Calculations on Mg2HfO4 (space group C2/m) with a hybrid's calculation of manganese's light (HSE06 ΔSCF on r²SCAN+U's structure, scaled to measurement) yield a Mn²⁺ photoluminescence (PL) energy of 1.704 eV.

Calculations on the (110) surface of BaCa3Pb2O8 (space group Pm) with r2SCAN yield a γ_surf of 0.86 J/m^2.

With r2SCAN, we obtain for the (112) surface of Pt5CdSi (space group P4/mmm) a work function Φ of 5.17 eV.

Calculations on the (011) surface of chalcocyanite (CuSO4) with r2SCAN yield an ionization potential (IP) of 7.61 eV.

Calculations on Cu3Se2S (space group Cmcm) with r2SCAN yield a B0 of 77 GPa.

With r²SCAN+rVV10, we obtain for Sc5GaS4 (space group I4/m) a G of 65 GPa and a Young's modulus of elasticity of 160 GPa.

Calculations on Ta6V3Ni3C2 (space group Imm2) with r2SCAN yield a B0 of 247 GPa.

With r2SCAN, we obtain for CeFeSi (space group P4/nmm) a G of 37 GPa and a Young's modulus of elasticity of 92 GPa.

Calculations on LiCrSi2O6 (space group C2/c) with r²SCAN+U yield an atomic volume of 10.2 Å³ per atom. When LiCrSi2O6 (C2/c) is measured, the volume is 10.15 Å³/atom (335 K, diffraction).

With r²SCAN, Reuss's bound at 300 K, we obtain for MgZr2O5 (space group Cmcm) a bulk modulus (Reuss bound) at 300 K calculated with r²SCAN of 148.1 GPa.

Calculations on the point defect Ti_Sb in Sb4Se3S3 (space group Pmc21) with the study of a defect (r²SCAN+rVV10, against HSE06's band edges) yield an E_f(defect) at EF = (EV + EC)/2 for the most favorable chemical potentials of 0.92 eV.

With r²SCAN+rVV10, we obtain for Ca4HgSe5 (space group R3m) an atomic volume of 33.6 Å³ per atom.

Calculations on Fe7Ga3 (space group C2/m) with r2SCAN yield a formation energy per atom of -0.11 eV per atom.

Calculations on AgZn2AlSe4 (space group I-42m) with r2SCAN yield a density of 5.11 g/cm³, a formation energy with respect to competing phases of 10 meV per atom and a cohesive energy of 3.22 eV per atom.

With r²SCAN+rVV10, we obtain for Mg(SH)Cl (space group P63mc) an atomic volume of 18.4 Å³ per atom.

Calculations on the (021) surface of CaBiTaO5 (space group Pbca) with r2SCAN yield a γ_surf of 0.73 J/m^2.

With the study of adsorption in HSE06 (starting from r²SCAN's structures), we obtain for the (100) surface of GaAl3As4 (space group P-43m) an Ead of S using HSE06 of -0.18 eV.

Calculations on Y2Ru5Ga9 (space group I4/mmm) with r2SCAN yield a magnetization M of 0.00 μB per atom.

With r²SCAN+rVV10, harmonic, we obtain for Ga2CrTe4 (space group P-3m1) a frequency of the lowest-lying optic mode at the Brillouin-zone centre (r²SCAN, imaginary taken as negative) of 24 cm^-1, a max. phonon frequency at q = 0 (r2SCAN, without NAC) of 229 cm^-1, a lowest cell-doubling phonon frequency (r2SCAN, negative if imaginary) of 14 cm^-1, a largest imaginary phonon frequency (r2SCAN, given as negative, 0 if none) of 0 cm^-1, a highest lattice vibrational frequency from the r2SCAN meta-GGA of 229 cm^-1 and a centre of gravity of the r²SCAN vibrational density of states of 125 cm^-1.

With r2SCAN, we obtain for MnIr2 (space group Cmmm) an atomic volume of 13.8 Å³ per atom.

Calculations on interstitial O in HfAs2 (space group Pnma) with r2SCAN yield a binding energy (BE) of one additional O atom of 1.54 eV and a relaxation volume Ω_rel of an interstitial oxygen atom of 12.2 Å^3.

With r2SCAN, we obtain for Cs8Cd7In8WF48 (space group Cm) an atomic volume of 18.1 Å³ per atom.

Calculations on ZrCu2Cd (space group Fm-3m) with r2SCAN yield a density of 8.58 g/cm³, a formation energy with respect to competing phases of 1 meV per atom, a cohesive energy of 3.81 eV per atom and a Fermi-level density of states of 0.33 per eV per atom.

Calculations on the point defect Ti_Al in Rh2O3(II)-type Al2O3 with r²SCAN, against HSE06's band edges yield a donor level below the CBM of 3.31 eV, an acceptor CTL w.r.t. VBM of 6.24 eV and a depth of the deepest CTL from the closest band edge of 3.31 eV.

Calculations on the (001) surface of Sr2ZnAl (space group Amm2) with RPBE yield a nitrogen adsorption energy calculated with the RPBE functional of -1.07 eV.

Calculations on the (110) surface of Ag2BeSiTe4 (space group I-4) with the study of adsorption in HSE06 (starting from r²SCAN+rVV10's structures) (remark: at this coverage) yield an Ead of H using HSE06 of 0.40 eV.

With r2SCAN, we obtain for HfTi5N6 (space group C2/m) a B0 of 287 GPa.

Calculations on Hf2PtCu (space group P21/m) with r2SCAN yield a magnetization M of 0.00 μB per atom.

Calculations on Ca3Al2O6 (space group I4/mmm) (element: O) with r²SCAN, harmonic yield an RMS displacement of O along one axis at 298 K (r2SCAN) of 0.085 Å.

Calculations on BiInO3 (space group Pna21) with r2SCAN yield a density of 8.73 g/cm³ and a cohesive energy of 4.18 eV per atom.

Calculations on C6H18B10O2 (space group P-1) with r²SCAN+rVV10 yield an atomic volume of 8.4 Å³ per atom. Experiment gives it a volume of 9.27 Å³/atom (293 K, diffraction).

With r²SCAN+rVV10, we obtain for MgRuGe (space group Pnma) a G of 54 GPa and a Young's modulus of elasticity of 143 GPa.